Simulation summary

monoclinic TaCuO₃ (space group C2/m, #12) | r2SCAN+U+rVV10 | calculated direct band gap 2.29 eV; vs observed: TaCuO3 (R-3c): band gap = 2.23 eV (powder, diffuse reflectance)
rhombohedral bismuth cobaltite (space group R3c, #161) | DFT-r2SCAN (remark: with spin-orbit coupling) | decomposition energy (negative if stable) 107 meV atom⁻¹
orthorhombic Sc₂SiSb (0 1 0) (space group Cmcm, #63) | DFT-r2SCAN | work function φ 4.54 eV
monoclinic Re₁₀Ta₅TiN₂₄ (space group C2/m, #12) | DFT-PBEsol | formation energy -0.55 eV/atom
Si15O8N14 (space group Cmc21), (100) surface | DFT-r2SCAN | γ_surf 1.17 J m-2
K2NiF4-type Ba2RuO4 (space group I4/mmm) | DFT-r2SCAN | Wulff-averaged surface energy 0.68 J m-2 | Wulff area ratio A_{hkl}/A_total for the dominant form 48 % | flatness of the equilibrium crystal shape 1.66 | equilibrium crystal shape (ECS) elongation 1 | sphericity of the Wulff shape 0.82 | formation energy of a 5 nm nanoparticle -2.204 eV/atom
trigonal AlFe₂N₃ (space group P3m1, #156) | r2SCAN+rVV10 | rigidity modulus 79 GPa | modulus of elasticity in tension 208 GPa
monoclinic Al₂Zn₃Ni₅ (space group C2/m, #12) | DFT-r2SCAN (remark: the magnetic order is undecided) | largest atomic magnetic moment 0.16 μ_B | magnetization 0.07 T | abs(P(EF)) 2 % | energy by which FM order is favored over the best competing order 1 meV per magnetic atom
orthorhombic Zn₂CdMg₂S₅ (space group Pmm2, #25) | an optimally tuned hybrid (PBE-based, with a spin-orbit correction) | min. direct gap minus Eg (optimally tuned hybrid DFT) 0.00 eV
TiGa23Al8Sb32 (space group Cmm2) | DFT-HSE06 | calculated E_gap 1.17 eV
rhombohedral Bi₁₀Pb₁₃Te₁₅ (0001) (space group R3m, #160) | r2SCAN+rVV10 | γ_surf 0.26 J m-2
hexagonal NdB₃N₄ (space group P-62c, #190) | DFT-r2SCAN (remark: 4f levels left out) | calculated E_gap 1.88 eV
tetragonal GaZnSr₂AsO₃ (space group P4/nmm, #129) | the study of doping limits (r2SCAN, against HSE06's band edges) | p-type Fermi-level pinning energy above the valence-band maximum -1.01 eV | n-type doping limit below the conduction band minimum 0.39 eV
triclinic Ti₂ON₂ (space group P1, #1) | DFT-r2SCAN | formation energy -2.13 eV/atom
Na2NiSnO4 (space group P2/c), neutral Sn vacancy, Sn-rich | r2SCAN+U | defect formation enthalpy ΔHf 9.06 eV
orthorhombic ordered Mg₀.₇₅Zn₀.₂₅S (space group Pmn2₁, #31) | DFT-r2SCAN | bulk modulus K 64 GPa
Hf2Sn (space group C2/m), (201) surface | DFT-r2SCAN | work function φ 3.62 eV
orthorhombic VAgCs₂Se₄ (space group Fddd, #70) | r2SCAN+rVV10 | formation energy -1.05 eV/atom
monoclinic ZnMgSi₂N₄ (space group Pc, #7) | DFT-r2SCAN | rigidity modulus 120 GPa | modulus of elasticity in tension 300 GPa
trigonal Be₄MgCaN₄ (space group P-3m1, #164) | DFT-r2SCAN | crystallographic density Dx 3.13 g cm⁻³ | decomposition energy (negative if stable) 59 meV atom⁻¹ | atomisation energy per atom 5.00 eV/atom
Sc6Ti7N12 (space group R-3) | DFT-r2SCAN | bulk modulus K 236 GPa
hexagonal lutetium carbodiimide (space group P6₃22, #182) | DFT-r2SCAN | rigidity modulus 27 GPa | modulus of elasticity in tension 73 GPa
monoclinic Sn₇Mn₂Cd₇Ag₁₆Te₂₄S₆I₂ (space group Cm, #8) | r2SCAN+rVV10 | atomic volume 31.3 Å³/atom
cubic calcium scandate (1 0 0) (space group Fd-3m, #227) | DFT-PBEsol | γ_surf 0.94 J m-2
tetragonal Sn₃Co₈Mn₃BaSb₂ (space group P4/mmm, #123) | DFT-r2SCAN | atomic volume 16.3 Å³/atom
monoclinic Zn₈AgSb₁₆F₆₃ (space group Cm, #8) | rev-vdW-DF2 | crystallographic density Dx 4.76 g cm⁻³
monoclinic ThCu₂Ba₂S₅ (space group C2/m, #12) | DFT-r2SCAN | crystallographic density Dx 5.49 g cm⁻³ | decomposition energy (negative if stable) -45 meV atom⁻¹ | atomisation energy per atom 5.06 eV/atom
BiCuTe2 (space group Pnma) | r2SCAN+D4 | bulk modulus K 40 GPa
rhombohedral TiAlLaSrO₆ (space group R3, #146) | r2SCAN+U | formation energy -3.57 eV/atom
orthorhombic carbon subsulfide (space group Cmce, #64) | r2SCAN+rVV10 | bulk modulus K 8 GPa
NaNbN2 (space group P2/c) | DFT-HSE06 | calculated E_gap 2.33 eV
trigonal W₄Fe₂K₃Cs₉O₂₄ (space group P-3m1, #164) | r2SCAN+U | atomic volume 21.4 Å³/atom